Calculated properties

MS-B86bl predicts that CrV (111) (Fd-3m, No. 227) (film thickness 10.0 Å) has a work function of 3.96 eV.

vdW-DF2 gives magnesium substituting for indium (6-fold site) in InSr2 (P31m, No. 157) (1/9 substitution) an electronic DOS in a window of about ±0.4 eV centered on the Fermi energy of 0.968 states/eV per atom.

DFT-HSE06 predicts that Ti3MgO6 (11-20) (R-3, No. 148) (film thickness 5.2 Å) has a calculated minimum vertical band gap of 1.613 eV.

HISS+SOC predicts that PtTiSi2 (100) (Pmn21, No. 31) (film thickness 10.0 Å) has a work function of 4.41 eV.

DFT-PBEsol predicts that a film with its surfaces parallel to the (10-10) planes of cadmium selenide (thickness ≈ 11 Å, S substituted for the outermost Se) has an avg. NN distance r_NN of 2.536 Å, a thickness d from the bottommost to the topmost atom of 8.768 Å and a first-neighbor distance from a substitutional site to the film's host atoms of 2.415 Å.

DFT-r2SCAN gives As substituting for Se in Mg4SeTe3 (R3m) (1 in 4) a ΔE_sub of 2.77 eV.

DFT-r2SCAN gives a film with its surfaces parallel to the (001) planes of indium vanadate (thickness ≈ 7 Å, S substituted for the outermost O) a magnetic moment of 0.11 μ_B/atom.

HSE06@PBE gives bromine substituting for iodine in antimony selenoiodide (P21/c, No. 14) (1/12 substitution) a calculated widest DOS gap near the Fermi level E_F of 1.893 eV and a calculated E_LUMO − E_HOMO of 1.893 eV. In the lab, undoped SbSeI (Pnma) shows a band gap of 1.7 eV (powder, diffuse reflectance).

DFT (LDA) gives a neutral Ru-on-Bi antisite in Sc6RuBi2 (P-62m) (27-atom cell, from the pure elements) (remark: doubtful: it includes the strain energy of another functional's geometry) a formation energy E_f of 1.78 eV.

TM gives LuSF (R-3m, No. 166) a calculated band-gap energy of 2.42 eV.

r2SCAN+SOC gives Rh2Cs2SeS3 (Cm, No. 8) (remark: doubtful: it includes the strain energy of another functional's geometry) an alloy formation enthalpy from the R-3m parent compounds CsRhSe2 and CsRhS2 of 6.925 meV per atom.

DFT-PBEsol gives the neutral silver self-interstitial in Ag5Y4Mg (P4/mmm, No. 123) (40-atom supercell) an electronic DOS in a window of about ±0.4 eV centered on the Fermi energy of 0.692 states/eV per atom.